formula, space group, functional, cell volume per atom [Å³ per atom], measured
Co4Cu, I4/m, SevenNet-l3i5 (machine-learned potential), 11.0, -
ScCuSSe, C2/m, HSE06, 19.9, -
InGaPAs, Pmm2, HSE06, 24.2, -
RhGaSb, "F-43m, cubic", PET-OMat-S (machine-learned potential), 19.7, -
zircon-type ScAsO4, -, MACE-MPA-0 (machine-learned potential), 12.1, -
Rb2VF2Cl4, C2/m, PBEsol, 25.1, -
Ti3Al, P63/mmc, EAM (force field), 17.2, "volume = 16.72 Å³/atom (300 K, diffraction)"
PtCo3Rh2Al6, Amm2, PBEsol, 12.5, -
Ta9V3Nb2, "P1, triclinic", r2SCAN, 17.1, -
ScAlSe3, "Cmc2_1, orthorhombic", HSE06+D3, 23.8, -
C14 ZrV2, -, r²SCAN+D3(BJ)+SOC, 16.1, ZrV2 (Fd-3m): volume = 17.23 Å³/atom (diffraction)
NiPdZn10, Imm2, SevenNet-l3i5 (machine-learned potential), 14.2, -